First-principles data

compound; space group; system; functional; remark; result; measured
trigonal Ni2Al3; P-3m1, trigonal; keeping the Rh2Al3 lattice; PET-OMat-S (machine-learned potential); -; "Voigt–Reuss–Hill shear modulus 61.67 GPa; modulus of elasticity (Hill average) 144.2 GPa; elastic stiffness constant C11 152.6 GPa; elastic stiffness constant C12 40.24 GPa; elastic stiffness constant C13 28.28 GPa; elastic stiffness constant C33 156.3 GPa"; unstrained Ni2Al3 (P-3m1): Young's modulus = 224 GPa
Rb2AgHoF6; P4/mmm; -; mBEEF; -; total magnetic moment per atom 0.39 μB per atom; -
trigonal InAl3PAs3; P3m1, trigonal; -; MS-B86bl; -; enthalpy of formation -0.45 eV per atom; -
KAgCrO3; Cmcm; -; PBE+U; -; "length of lattice vector a 6.101 angstrom; b 11.00 angstrom; c-axis length 5.505 angstrom"; -
tetragonal GeSiO4; P-421m, tetragonal; +1.6% (100) biaxial strain; HSE06@PBE; -; theoretical band-gap energy 4.65 eV; -
4H-GeC; -; uniaxially strained by -4.5% along [0001]; DFT (r2SCAN); without LO-TO splitting; ω_max(Γ) 849 1/cm; -
monoclinic Co6PtNi; C2/m, monoclinic; uniaxially strained by +2.4% along [100]; HISS; -; "DOS within ~0.2 eV of EF 0.208 states/eV per atom; spin polarization near the Fermi level -11.05 %; largest atomic spin magnetic moment 2.313 μB"; -
hexagonal Ga4SiC4; P63mc, hexagonal; keeping the Al4SiC4 lattice; hybrid DFT (HSE06); -; theoretical min. direct gap 3.199 eV; -
beta-WP2; -; under +3.6% shear between [100] and [001]; DFT (r2SCAN); -; "DOS within ~0.2 eV of EF 0.168 states/eV per atom; E_strain 9.846 meV atom⁻¹; shear stress component 5.891 GPa"; -
rhombohedral MgCdSeTe; R3m, rhombohedral; +1% (10-10) biaxial strain; PET-MAD-S 1.6 (machine-learned potential); -; volume 31.1 A^3/atom; -
hexagonal CsBrF2; P63/mmc, hexagonal; -; BLYP; -; "harmonic average of the effective mass of holes over crystal directions 4.149 mₑ; Voigt–Reuss–Hill shear modulus 2.39 GPa; modulus of elasticity (Hill average) 6.78 GPa; elastic stiffness constant C11 17.66 GPa; elastic stiffness constant C12 9.76 GPa"; -
Co5Pd4Ni; P3m1; +1% uniaxial strain along [1-100]; DFT (PBEsol); -; "largest atomic spin magnetic moment 1.916 μB; σ (uniaxial, tension positive) 2.474 GPa"; -
monoclinic Rb6H4ClF; C2/m, monoclinic; -; DFT (PBEsol); -; enthalpy of formation -0.88 eV per atom; -
Fe5CoGa2; Pbam; -; WC; -; total magnetic moment per atom 1.65 μB per atom; -
triclinic In2GaBNP3; P1, triclinic; -; GW (G0W0@r2SCAN); -; theoretical band-gap energy 0.70 eV; -
YVNi2Sn2; R3m; -; MACE-MPA-0 (machine-learned potential); -; volume 19.5 A^3/atom; -
TiAlMo5; Fmm2; -; DFT (r2SCAN); -; volume 15.6 A^3/atom; -
B2 CoGa; -; P = 10 GPa; vdW-DF3-opt2; -; "DOS within ~0.2 eV of EF 0.674 states/eV per atom; Fermi-surface average of vF 2.712 10⁵ m/s"; -
triclinic Pb3HgTe4; P-1, triclinic; atomic ordering with P-1 symmetry; DFT (PBEsol); doubtful: a label or description may not fit the structure that was computed; ΔE relative to the C2/m configuration 0.076 meV atom⁻¹; -
orthorhombic ReNb2WSe8; Pmm2, orthorhombic; -; r2SCAN+rVV10; -; volume 21.2 A^3/atom; -
ZnLa2MnO6; R-3; -; DFT (r2SCAN); -; "Voigt–Reuss–Hill shear modulus 66.40 GPa; modulus of elasticity (Hill average) 176.9 GPa; elastic stiffness constant C11 270.6 GPa; elastic stiffness constant C12 145.4 GPa; elastic stiffness constant C13 113.6 GPa; elastic stiffness constant C33 294.4 GPa"; -
orthorhombic RbAlS2; Immm, orthorhombic; -; hybrid DFT (HSE06); -; "length of lattice vector a 5.715 angstrom; b 7.057 angstrom; c-axis length 11.81 angstrom; ρ 2.462 g/cm³; average distance from each atom to its closest neighbor 2.550 angstrom; minimum distance from Al to any other atom 2.237 angstrom"; -
PrMo2Si2C; P4/mmm; -0.75% biaxial strain in the (001) plane; vdW-DF3-opt1; 4f levels left out; theoretical band-gap energy 0.00 eV; -
monoclinic NbZrPt2S8; C2/m, monoclinic; -; hybrid DFT (HSE06); -; DOS within ~0.4 eV of EF 0.186 states/eV per atom; -
cubic MoCo4Pt; F-43m, cubic; -; DFT (r2SCAN); doubtful; enthalpy of formation -0.02 eV per atom; -
rhombohedral Ca2Hf7O16; R-3, rhombohedral; -; DFT (PBEsol); -; volume 12.0 A^3/atom; volume = 12.21 Å³/atom (diffraction)
triclinic C18H10F6; P-1, triclinic; -; DD-PBE0; -; theoretical band-gap energy 2.93 eV; -
Sc2InAuSe4; P2/m; -; DFT (LDA); -; volume 21.8 A^3/atom; -
orthorhombic AlPb2NbO6; Amm2, orthorhombic; -; DFT (r2SCAN); -; harmonic average of the effective mass of holes over crystal directions 0.513 mₑ; -
tetragonal Y2MnZn4Ga3; P-4m2, tetragonal; -; DFT (PBEsol); -; "DOS within ~0.2 eV of EF 0.477 states/eV per atom; spin polarization near the Fermi level -15.05 %; Voigt–Reuss–Hill shear modulus 44.00 GPa; modulus of elasticity (Hill average) 113.0 GPa; elastic stiffness constant C11 128.7 GPa; elastic stiffness constant C12 57.54 GPa"; -
cubic Bi2Ge2O7; Fd-3m, cubic; uniaxially strained by +1.2% along [001]; DD-r2SCANH; -; theoretical min. direct gap 4.821 eV; -
tetragonal BaIn4GeSi2; P4/mmm, tetragonal; keeping the BaMg4GeSi2 lattice; DFT (r2SCAN); -; "DOS within ~0.2 eV of EF 0.476 states/eV per atom; elastic stiffness constant C11 81.27 GPa; elastic stiffness constant C12 74.69 GPa; elastic stiffness constant C13 92.38 GPa; elastic stiffness constant C33 71.55 GPa; elastic stiffness constant C44 -43.29 GPa"; -